Simulation summary

When monoclinic BeZn5SSe5 (space group Pm) (at 1.5 GPa) is calculated with r2SCAN, the cell volume per atom is 21 Å³ per atom.
We ran r2SCAN on trigonal NaSrInF6 (space group P312) (at 5 GPa) (remark: without LO-TO splitting) and found that its maximum zone-center phonon frequency (no LO-TO splitting) is 529 cm^-1.
When B1 zirconium(III) nitride ((111)-plane biaxial strain: +3%) is calculated with r2SCAN, the density of states within about 0.2 eV of the Fermi energy is 0.323 states/eV per atom, the average electron speed at the Fermi level is 10.13 10⁵ m/s, the direction-averaged ω_p is 8.513 eV, the ħω_p,ab is 8.458 eV, the intraband plasma energy for polarisation parallel to the c axis is 8.622 eV and the directionally averaged resistivity–mean free path product is 7.108 10⁻¹⁶ Ω m². Measurements on ZrN (Fm-3m) find a plasma energy of 7.35 eV (film, 295 K, Drude-Lorentz fit to published optical spectra) and a plasma energy of 8.07 eV (film, 295 K, Drude-Lorentz fit to published optical spectra).
We ran LDA on trigonal MgZn5O6 (space group P-3m1) (-0.5% uniaxial deformation along [0001]) and found that its computed minimum direct energy gap is 1.331 eV.
When Bi2O2Te (space group I4/mmm) (+1% uniaxial strain along [001]) is calculated with PBEsol, the min. optical phonon freq. at Γ (imag. as negative) is 53.25 cm^-1.
When C16 Zr2Ni is calculated with HSE06 (remark: without LO-TO splitting), the maximum zone-center phonon frequency (no LO-TO splitting) is 206 cm^-1.
We ran PET-OMAD-S (machine-learned potential) on tetragonal Cs2ZnCl2Br2 (space group I4/mmm) and found that its cell volume per atom is 32 Å³ per atom.
We ran HSE06 on Ba2CdAl2O6 (space group C2/m) and found that its cell volume per atom is 16 Å³ per atom.
When orthorhombic disodium acetylide (NaC) (space group Immm) is calculated with BEEF-vdW, the cell volume per atom is 18 Å³ per atom. When it is measured, the volume is 18.05 Å³/atom (diffraction).
When tetragonal Fr2MoOI5 (space group I4mm) is calculated with PBEsol+U+SOC (remark: not the ground state), the computed energy gap is 1.4 eV.
When monoclinic BiSbSeTe2 (space group P2/m) is calculated with PET-OMAD-S+D3(BJ) (machine-learned potential), the formation energy is -0.2 eV per atom.
We ran HSE06 on trigonal tricalcium dinitride (Ca3N2) (space group P-3m1) ((10-10) biaxial strain, ε_∥ = +2.4%, ε_⊥ = 0) (remark: without LO-TO splitting) and found that its maximum zone-center phonon frequency (no LO-TO splitting) is 411 cm^-1.
When NbGe2 (space group I4/mmm) is calculated with r2SCAN, the density of states within about 0.2 eV of the Fermi energy is 0.293 states/eV per atom, the average electron speed at the Fermi level is 7.385 10⁵ m/s, the direction-averaged ω_p is 5.431 eV, the ħω_p,ab is 5.816 eV, the intraband plasma energy for polarisation parallel to the c axis is 4.565 eV and the directionally averaged resistivity–mean free path product is 13.96 10⁻¹⁶ Ω m².
We ran PBEsol on tetragonal BaMoSe4 (space group I41/a) and found that its cell volume per atom is 31 Å³ per atom.
When hexagonal Ga3P2As (space group P63mc) is calculated with r2SCAN, the formation energy is -0.5 eV per atom.
When tetragonal BNT (NaBiTi2O6) (space group P4mm) is calculated with HSE06, the computed minimum direct energy gap is 4.200 eV. Experiment gives Na0.5Bi0.5TiO3 (alloy, R3c) an optical gap of 3.03 eV (ceramic, direct-gap Tauc plot, UV-visible Tauc plot).
When cubic ZrAgNi4 (space group F-43m) is calculated with r2SCAN, the density of states within about 0.2 eV of the Fermi energy is 0.601 states/eV per atom.
When tetragonal LaPdSi (space group I41md) (+0.75% uniaxial deformation along [110]) is calculated with PET-OMat-S (machine-learned potential) (remark: without LO-TO splitting), the maximum zone-center phonon frequency (no LO-TO splitting) is 293 cm^-1.
When hexagonal NiCu2Sn2 (space group P-6m2) is calculated with HSE06, the cell volume per atom is 16 Å³ per atom.
When hexagonal Ti4C2AsSe (space group P-6m2) is calculated with HSE06 (remark: doubtful: it includes the strain energy of another functional's geometry), the formation energy is -1.1 eV per atom.
We ran HISS on Ca2Cu2SbAs (space group P-6m2) and found that its cell volume per atom is 22 Å³ per atom.
We ran mBEEF on eta-Ti3N2 (space group R-3m) (at 15 GPa) and found that its cell volume per atom is 10 Å³ per atom.
When hexagonal Sc2Ge (space group P63/mmc) is calculated with HSE12+SOC, the cell volume per atom is 20 Å³ per atom.
When cubic VMo2Mn (space group F-43m) is calculated with r2SCAN, the density ρ is 9.008 g cm⁻³, the nearest-neighbor distance averaged over all atoms is 2.612 Å, the lattice parameter a is 6.033 Å and the average V-site bond length (8 nearest neighbors) is 2.612 Å.
When CaMg6Y (space group P4/mmm) is calculated with PET-MAD-S 1.6 (machine-learned potential), the formation energy is 0.0 eV per atom.
When CsRbSb2F8 (space group C2) is calculated with SevenNet-l3i5+D3(BJ) (machine-learned potential) (remark: doubtful: it relaxed to a cell whose proportions differ from the given one's by over 8%; without LO-TO splitting), the maximum zone-center phonon frequency (no LO-TO splitting) is 541 cm^-1.
When ilmenite-type manganese metastannate is calculated with HSE06 (remark: not the ground state), the net magnetic moment μ is 1.0 μB/atom.
We ran r2SCAN on tetragonal FrCs2TaO4 (space group I-42m) (remark: without LO-TO splitting) and found that its maximum zone-center phonon frequency (no LO-TO splitting) is 830 cm^-1.
We ran CAM-B3LYP on orthorhombic Al3PSb2 (space group Pmm2) (fixed Ga3PSb2 cell) and found that its computed minimum direct energy gap is 3.730 eV.
When tetragonal LaAl2Sb (space group P4/mmm) (fixed LaSn2Sb cell) is calculated with HSE12s, the density of states within about 0.2 eV of the Fermi energy is 0.500 states/eV per atom and the average electron speed at the Fermi level is 7.008 10⁵ m/s.
We ran HISS on trigonal AgC2N3 (space group P3121) (+6.75% shear strain between [0001] and [11-20]) and found that its computed minimum direct energy gap is 5.128 eV.
We ran PBEsol on orthorhombic NaTlSSe (space group I212121) and found that its formation energy is -0.5 eV per atom.